Simulation summary

HSE03 predicts that the (11-20) facet of CuPt-ordered In0.5Al0.5P (4.0 Å film) has an electron affinity (EA) of 3.52 eV.
PBEsol predicts that an aluminum dopant on a boron site in lanthanum hexaboride (Pm-3m) (8.33% Al) has a ⟨d⟩ from the doped site to its 5 NNs of 2.026 Å and a ΔV/V (per-atom volumes) of 10.77 %.
PW91 gives In2GaSb3 (Imm2) a lowest q = 0 optical phonon frequency ν_opt (minus sign if imaginary) of 42.41 cm^-1.
r2SCAN+D3(BJ) predicts that a neutral copper vacancy defect in CuC2N2S2 (P-1) (28-atom cell, from the pure elements) (remark: doubtful: it includes the strain energy of another functional's geometry) has an energy of formation of 2.49 eV.
PBE predicts that SrPbHfTiO6 (I-4) has a calculated largest Eg near the Fermi energy of 2.575 eV and a calculated energy of the lowest unoccupied state relative to the highest occupied state of 2.575 eV.
LDA predicts that the (100) surface of MgSiO3 (C2/m) (18.5 Å film) (remark: doubtful: it includes the strain energy of another functional's geometry) has a surface formation energy of 0.49 J/m^2.
PBE+D3(BJ) predicts that K4AgAuP2 (C2/m) has a formation energy of -0.45 eV per atom.
optB88-vdW gives InGa2Al3As5P (Cm) (remark: doubtful: it includes the strain energy of another functional's geometry) an energy of mixing ΔE_mix (reference states: InGa2Al3P6 and InGa2Al3As6, both in space group Cm) of 2.925 meV per atom.
revPBE+D3(BJ) predicts that the (110) facet of Sb2AsS2 (C2/m) (11.0 Å film) (remark: doubtful: it includes the strain energy of another functional's geometry) has a surface formation energy of 0.96 J/m^2.
LDA gives rock-salt hafnium(III) nitride (Fm-3m) a V/N of 11.1 Å^3/atom. Experiment gives HfN (Fm-3m) a volume of 11.53 Å³/atom (diffraction).
PET-OMAD-S (machine-learned potential) gives the (001) facet of thallium monochloride (Fm-3m) (6.5 Å film) a surface formation energy of 0.06 J/m^2.
rev-vdW-DF2 gives neutral hafnium on the titanium site in HfTiSe2Te2 (P3m1) (24-atom cell) a DOS within ~0.4 eV of EF of 0.279 states/eV per atom.
r2SCAN+D3(BJ) predicts that a two-dimensional (2D) nanosheet of ordered GaTe0.5Se0.5 (R3m) (4 layers) has an average nearest-neighbour interatomic distance of 2.496 Å, a thickness d from the bottommost to the topmost atom of 29.42 Å and an average interlayer spacing of 8.196 Å.
PBE predicts that the (311) facet of copper (8.5 Å film) has a workfunction of 4.20 eV. Experimentally, it has a work function of 4.42 eV ((311) face).
PBE predicts that a two-dimensional (2D) nanosheet of 6H-cadmium diiodide (P-3m1) (3 layers) has a calculated band-gap energy of 2.21 eV. Experiment gives bulk CdI2 (phase not stated) a band gap of 3.5 eV.
PBEsol gives the (0001) facet of C40 vanadium disilicide (P6422) (6.3 Å film) a net magnetization of 0.26 μ_B/atom.
r2SCAN gives SrCaZn4P4 (C2/m) a ρ of 4.310 g/cc, an average nearest-neighbour interatomic distance of 2.540 Å, a lattice parameter along the a axis of 15.60 Å, a lattice constant b of 4.049 Å, a c of 7.007 Å and a lattice angle β of the conventional cell of 116.7 degrees.
revPBE gives the (0001) facet of scandium sesquioxide (R-3c) (9.4 Å film) (remark: doubtful: it includes the strain energy of another functional's geometry) a surface formation energy of 1.29 J/m^2.
PBE+D3(BJ) gives a two-dimensional (2D) nanosheet of CdHgPCl (R3m) (1 layer) (remark: doubtful: the k-mesh, or the interpolation on it, may be too coarse) a workfunction of 4.08 eV.
revPBE+D3(BJ) predicts that the (11-20) surface of ZnSiN2 (P3m1) (6.1 Å film) (remark: doubtful: it includes the strain energy of another functional's geometry) has a surface formation energy of 1.60 J/m^2.
LDA predicts that the (010) facet of ordered NiGe0.5Si0.5 (P21/m) (5.1 Å film) has a workfunction of 4.58 eV.
PBE gives Ga substituting for Ni in MnNiCl4 (Cmmm) (1 in 4) (remark: doubtful: the moment doesn't fit the electron count, so bands are partly filled on this k-mesh) a total spin moment ms of the cell of 14.85 μ_B and a max. atomic spin moment ms of 4.361 μ_B.
PBEsol predicts that Hf3SiO8 (Immm) has a hole conductivity effective mass (directional harmonic mean) of 1.741 m₀ and an energy of mixing ΔE_mix (reference states: SiO2 and HfO2, both in space group P42/mnm) of 101.4 meV per atom.
rev-vdW-DF2 predicts that a neutral Cu interstitial in Mo4STe7 (P3m1) (36-atom cell) (remark: doubtful) has a total spin moment ms of the cell of 0.321 μ_B and a max. atomic spin moment ms of 0.137 μ_B.